Task: estimate the PET-MAD-S 1.6 (machine-learned potential) result for Ga4N2PAs (Pmm2, no. 25).
Answer: volume 16.0 Å³/atom

Task: estimate the PBEsol+D3(BJ) result for Sr2AgAuO4 (C2/m) (+0.5% biaxial strain in the (100) plane).
Answer: volume 15.0 Å³/atom

Task: estimate the MACE-MPA-0 (machine-learned potential) result for TiTaGaC (P-3m1) (+3% biaxial strain in the (0001) plane).
Answer: volume 14.7 Å³/atom

Q: What does r2SCAN+rVV10 give for Ba2SnMnO6 (Fm-3m, no. 225) (remark: not the ground state)?
A: The volume is 12.8 Å³/atom.

Q: What does rMS-RPBEl give for Pt3CuAl2 (P3m1, no. 156) ((0001) plane strained biaxially by +2.4%)?
A: The volume is 15.0 Å³/atom.

Task: estimate the r²SCAN result for yttrium diboride (I4/mmm, no. 139).
Answer: volume 15.8 Å³/atom
When YB2 (P6/mmm) is measured, the volume is 11.98 Å³/atom (diffraction).

Task: estimate the LDA result for PdNiGe (P4/nmm).
Answer: volume 13.0 Å³/atom

Task: estimate the r2SCAN+SOC result for SrCaAu2Zn (Imm2, no. 44) (under uniaxial strain of +2% in the [001] direction).
Answer: volume 24.6 Å³/atom

Task: estimate the HSE result for PtSbTe (Pmn2_1, no. 31).
Answer: volume 24.7 Å³/atom

Q: What does SOGGA give for FrBiCl6 (R-3, no. 148)?
A: The volume is 31.2 Å³/atom.

Task: estimate the r2SCAN+rVV10 result for HfZrSe3Te (P3m1, no. 156) ((0001) plane strained biaxially by +1%).
Answer: volume 27.2 Å³/atom

Task: estimate the PET-MAD-S 1.6 (machine-learned potential) result for Zn8S5Te3 (P3m1).
Answer: volume 22.8 Å³/atom

Task: estimate the LDA result for Li2Nb2Se3S (P3m1, no. 156).
Answer: volume 16.6 Å³/atom

Q: What does PET-OMat-S (machine-learned potential) give for RbNaLi2Te2 (P4mm, no. 99)?
A: The volume is 31.1 Å³/atom.

Task: estimate the HSE result for Sn3SeTe2 (C2/m, no. 12).
Answer: volume 30.3 Å³/atom

Q: What does GGA-PBEsol give for TiRhPt (P6_3/mmc, no. 194)?
A: The volume is 14.5 Å³/atom.

Q: What does BEEF-vdW give for TiTaO4 (I41md)?
A: The volume is 11.6 Å³/atom.

Q: What does r2SCAN+rVV10 give for Sr2CoIrIn4 (Amm2, no. 38)?
A: The volume is 23.4 Å³/atom.

Task: estimate the HSE result for CoPdNi4 (P3m1, no. 156).
Answer: volume 12.5 Å³/atom

Q: What does HSE06+D3(BJ) give for nickel disulfide (P-3m1, no. 164)?
A: The volume is 14.6 Å³/atom.
As measured, NiS2 (Pa-3) has a volume of 15.24 Å³/atom (135 K, diffraction).

Q: What does r²SCAN give for NiAs-type SnCu (P6_3/mmc, no. 194)?
A: The volume is 18.6 Å³/atom.
In experiments on it, the volume is 19.33 Å³/atom (diffraction).

Q: What does HSE give for A15 Nb3Si (Pm-3n)?
A: The volume is 16.4 Å³/atom.
As measured, Nb3Si (Pm-3m) has a volume of 18.79 Å³/atom (diffraction).

Q: What does r²SCAN give for TlGa3Al2N6 (P3m1)?
A: The volume is 11.9 Å³/atom.

Q: What does r²SCAN give for Sn2Si3C4Ge (P3m1, no. 156) (under uniaxial strain of -0.5% in the [11-20] direction)?
A: The volume is 14.5 Å³/atom.